{"formula": "ordered Sn0.5Si0.5O2", "sg": "#65", "case": "-0.5% uniaxial deformation along [001]", "xc": "DFT-PBEsol", "atomic volume [Å^3/atom]": 9.9}
{"formula": "F6InKLi2", "sg": "#225", "xc": "PET-MAD-S 1.6 (machine-learned potential)", "atomic volume [Å^3/atom]": 18.0}
{"formula": "hcp Zr", "measured": "volume 23.28 Å³/atom (diffraction)", "xc": "DFT-r2SCAN", "atomic volume [Å^3/atom]": 23.5}
{"formula": "NbSiC2", "sg": "P63mc", "xc": "TPSS", "atomic volume [Å^3/atom]": 12.4}
{"formula": "AlInN3Sc", "sg": "#107", "case": "+1% uniaxial deformation along [110]", "xc": "PET-OMAD-S (machine-learned potential)", "atomic volume [Å^3/atom]": 10.9}
{"formula": "ordered In0.75Ga0.25Se0.5S0.5", "sg": "#160", "case": "(0001) in-plane biaxial strain of +1.6%", "xc": "r2SCAN+D3(BJ)", "atomic volume [Å^3/atom]": 27.1}
{"formula": "α-ClCs", "sg": "#221", "case": "(111) in-plane biaxial strain of -0.75%", "measured": "unstrained ClCs (Pm-3m): volume 34.84 Å³/atom (diffraction)", "xc": "DFT-r2SCAN", "atomic volume [Å^3/atom]": 35.1}
{"formula": "hexagonal close-packed Tc", "case": "external pressure of 5 GPa", "measured": "Tc (P63/mmc) at ambient pressure: volume 14.30 Å³/atom (diffraction)", "xc": "CHGNet 0.3.0 (machine-learned potential)", "atomic volume [Å^3/atom]": 14.3}
{"formula": "GeLi4MgO4", "sg": "#12", "case": "external pressure of 5 GPa", "xc": "PET-OMat-S (machine-learned potential)", "atomic volume [Å^3/atom]": 9.1}
{"formula": "zinc-blende MgS", "measured": "MgS (Fm-3m): volume 17.61 Å³/atom (diffraction)", "xc": "MACE-MPA-0 (machine-learned potential)", "atomic volume [Å^3/atom]": 23.2}
{"formula": "SnO2", "sg": "P3221", "measured": "SnO2 (P42/mnm): volume 11.92 Å³/atom (diffraction)", "xc": "PW91", "atomic volume [Å^3/atom]": 17.4}
{"formula": "CuPt-ordered GaAs0.5Sb0.5", "sg": "#160", "xc": "DFT-PBE", "atomic volume [Å^3/atom]": 26.9}
{"formula": "ordered W0.25Mo0.75N", "sg": "#12", "xc": "DFT-r2SCAN", "atomic volume [Å^3/atom]": 10.1}
{"formula": "C15 Ir2Y", "case": "(001) in-plane biaxial strain of +0.5%", "measured": "unstrained Ir2Y (Fd-3m): volume 17.58 Å³/atom (diffraction)", "xc": "DFT-PBEsol", "atomic volume [Å^3/atom]": 17.6}
{"formula": "cubic O3PbTi", "sg": "#221", "case": "relaxed from Pmmm", "measured": "O3PbTi (P4mm): volume 12.68 Å³/atom (298 K, diffraction)", "xc": "SCAN", "atomic volume [Å^3/atom]": 12.2}
{"formula": "Co2NiSi6", "sg": "#71", "case": "external pressure of 5 GPa", "xc": "GFN1-xTB (tight binding)", "atomic volume [Å^3/atom]": 13.5}
{"formula": "Al2BiLuO6", "sg": "#123", "xc": "SevenNet-0 (machine-learned potential)", "atomic volume [Å^3/atom]": 10.4}
{"formula": "B2 AlCo", "xc": "DFT-PBE", "atomic volume [Å^3/atom]": 11.7}
{"formula": "ordered SnSTe0.5Se0.5", "sg": "#156", "xc": "optB88-vdW", "atomic volume [Å^3/atom]": 27.1}
{"formula": "Bi3Hg", "sg": "#221", "xc": "DFT (LDA)", "atomic volume [Å^3/atom]": 28.1}
{"formula": "NaLi7O4", "sg": "Cm", "case": "+0.5% biaxial strain in the (010) plane", "xc": "DFT-PBEsol", "atomic volume [Å^3/atom]": 9.0}
{"formula": "FO4Tl", "sg": "#216", "xc": "SevenNet-l3i5 (machine-learned potential)", "atomic volume [Å^3/atom]": 18.3}
{"formula": "Ge2Sb2Se2Te3", "sg": "#8", "case": "+0.5% uniaxial deformation along [100]", "xc": "DFT-PBEsol", "atomic volume [Å^3/atom]": 28.5}
{"formula": "LaNaO6SrTe", "sg": "#216", "xc": "SevenNet-0 (machine-learned potential)", "atomic volume [Å^3/atom]": 13.7}